With r2SCAN, we obtain for a (001) slab of O6Rb2SeW (Pnma) (remark: may be polar) a surface energy of 0.9 J/m2. With r2SCAN+DMFT at 600 K with a fixed double counting, we obtain for CoErGe (P-62m) (double counting: fixed, bands: r2scan, kelvin: 600) a resistivity's change with a tenth of the assumed scattering rate of 60 %. With HSE06, we obtain for LiSiSe (P-3m1) a calculated band gap of 1.2 eV. Calculations on MnO5Y2 (C2/m) (temperature: 300) with r2SCAN (remark: without scattering by spins) yield a lattice thermal conductivity in its best direction at 300 K by the Boltzmann equation in r2SCAN of 18.65 W/(m K), a mean lattice thermal conductivity with one isotope of each element at 300 K by the Boltzmann equation in r2SCAN of 16.30 W/(m K), a lattice thermal conductivity along a at 300 K by the Boltzmann equation in r2SCAN of 13.22 W/(m K), a lattice thermal conductivity along b at 300 K by the Boltzmann equation in r2SCAN of 18.65 W/(m K) and a lattice thermal conductivity along c at 300 K by the Boltzmann equation in r2SCAN of 17.35 W/(m K). With r2SCAN+U, we obtain for BeMgO8Ti2V2 (P21) a volume of 10 Å³/atom. Calculations on BeGa2O4 (P21/m) (temperature: 300) with Boltzmann equation in PET-MAD, on a structure that the potential relaxed and DFT didn't yield a mean lattice thermal conductivity at 300 K by the Boltzmann equation in a learned potential of 19.06 W/(m K), a lattice thermal conductivity in its best direction at 300 K by the Boltzmann equation in a learned potential of 32.15 W/(m K), a lattice thermal conductivity in its worst direction at 300 K by the Boltzmann equation in a learned potential of 11.15 W/(m K), a ratio of the best direction's lattice thermal conductivity to the worst's at 300 K by the Boltzmann equation in a learned potential of 2.88, a mean lattice thermal conductivity with one isotope of each element at 300 K by the Boltzmann equation in a learned potential of 19.33 W/(m K) and a mean width of the phonons, as a share of their frequency, at 300 K by the Boltzmann equation in a learned potential of 0.92 %. With r2SCAN+U, we obtain for Ni4O5Zn (C2/m) a volume of 9 Å³/atom. With r2SCAN, we obtain for BaPd (Cmcm) a bulk modulus of 34 GPa. Calculations on CuScTe4Tl2Zn (R3m) (temperature: 600) with a constant relaxation time in r2SCAN with spin-orbit coupling yield a Seebeck coefficient without doping at 600 K of 72 μV/K. Calculations on AlAs4GaHgSi (I-4) with r2SCAN, from the elastic constants yield a longitudinal sound speed of a polycrystal of 4.77 km/s, a shear sound speed of a polycrystal of 2.72 km/s and a Debye temperature from the elastic constants of 312 K. Calculations on Re2BeB2 (P4/mbm) with r2SCAN yield a density of 14.03 g/cm³, a cohesive energy of 6.63 eV/atom and a states at Fermi level of 0.14 per eV per atom. With r2SCAN, we obtain for Cs2PbGe (Ibca) a formation energy of -0.3 eV/atom. With optB86b-vdW, we obtain for AuCaI (P-3m1) a volume of 32 Å³/atom. With HSE06, we obtain for NbO4Sc (I41/a) a calculated band gap of 3.6 eV. Experimentally, NbO4Sc (P2/c) has an optical gap of 4.8 eV (from a fit with excitons, not a Tauc plot, at room temperature, by diffuse reflectance, on a powder). Calculations on Ga2InN3 (Cc) with r2SCAN+rVV10 yield a calculated band gap of 1.3 eV. Calculations on Ge2Si3Sn (P-3m1) with r2SCAN yield a density of 4.15 g/cm³, an energy above competing phases of 87 meV/atom and a cohesive energy of 4.08 eV/atom. With r2SCAN, we obtain for the (110) surface of MoB (I41/amd) a surface energy of 2.8 J/m2. Calculations on a (130) slab of Mg2O3Zn (Immm) with r2SCAN yield an ionization energy of 5.0 eV. With HSE06 with spin-orbit coupling where it matters, over all directions, we obtain for CuGaHg2S4 (I-4) a mean electron effective mass of 0.12 m_e. With r2SCAN+rVV10, we obtain for delafossite CuO2Sc (R-3m) a volume of 13 Å³/atom. As measured, it has a volume of 12.75 Å³/atom (diffraction). Calculations on NaLa8LuSi6O26 (P3) with r2SCAN yield a density of 5.44 g/cm³ and a cohesive energy of 6.82 eV/atom. With a photodiode's simulation (drift-diffusion, with HSE06's gap and AMSET on r2SCAN's bands), we obtain for As2CdGe3P4Zn2 (I-42d) (wavelength: 670, thickness: 2000, diameter: 20, bias: 3, gap: HSE06, bands: semilocal) a photodiode bandwidth of 36.84 GHz, a quantum efficiency at 670 nm of 99 %, a bandwidth-efficiency product of 36.57 GHz and a saturation current density of 5208.3 A/cm². With Boltzmann equation in PET-MAD, on a structure that the potential relaxed and DFT didn't, we obtain for CuLaO2 (R-3m) (temperature: 300, grain: 50) a mean lattice thermal conductivity in grains of 50 nm at 300 K by the Boltzmann equation in a learned potential of 5.09 W/(m K). Calculations on Cs2CuO4V (C2/m) (temperature: 300) with Boltzmann equation in the hybrid HSE06 yield a mean width of the phonons, as a share of their frequency, at 300 K by the Boltzmann equation in HSE06 of 21.84 %. Calculations on IrO6V2 (P21/c) with r2SCAN yield a calculated band gap of 0.0 eV. With Boltzmann equation in the hybrid HSE06, we obtain for AlAs2LiSi7 (C2/m) a share of the lattice thermal conductivity that is tunnelling between modes at 300 K by the Boltzmann equation in HSE06 of 2.38 %, a ratio of the lattice thermal conductivity in HSE06 at 300 K in the best direction to that in the worst of 6.4, a lattice thermal conductivity in HSE06 at 300 K in the worst direction of 3.06 W/(m K), a mean width of the phonons, as a share of their frequency, in HSE06 at 300 K of 1.2 % and a mean lattice thermal conductivity at 300 K by the Boltzmann equation in HSE06 of 13.21 W/(m K). Calculations on HHfIr3 (P4/mmm) with Meep, on r2SCAN yield a wire-grid extinction ratio at 365 nm of 48.0 dB and a wire-grid transmittance at 365 nm of 60 %. With r2SCAN, we obtain for Ge2Pa3 (P4/mbm) a calculated band gap of 0.0 eV. Calculations on SrPbSe2 (I41/amd) with r2SCAN+rVV10 yield a net magnetic moment of 0.0 μB/atom. With phonons at Γ and the response to a field (r2SCAN+rVV10), we obtain for AgAlHg2Te4 (I-42m) (temperature: 600, bands: hse06, carriers: electrons, doping: 19) a static permittivity, as AMSET was given it of 17.2 and a polar phonon's effective energy of 10 meV. Calculations on half-Heusler IrSbZr (carriers: holes) with PBEsol, with HSE06's band energies yield a hole mobility from full matrix elements, along the best axis of 160 cm²/(V s), a weighted hole mobility, the mobility times the density-of-states mass to the power 3/2 of 150 cm²/(V s), a momentum relaxation time of holes of 54 fs, a size of the Seebeck coefficient with 10¹⁸ holes per cm³, by that model of 450 μV/K, an acoustic phonons' share of the holes' resistance, to the nearest 5% of 10 % and a holes' density-of-states mass on HSE06's bands of 0.96 mₑ. With HSE06, we obtain for O4SnSr2 (P42/ncm) a calculated least direct gap of 4.57 eV. In the lab, O4SnSr2 (Cmce) shows an optical gap of 4.6 eV (roughly, at an unstated temperature, by optical absorption).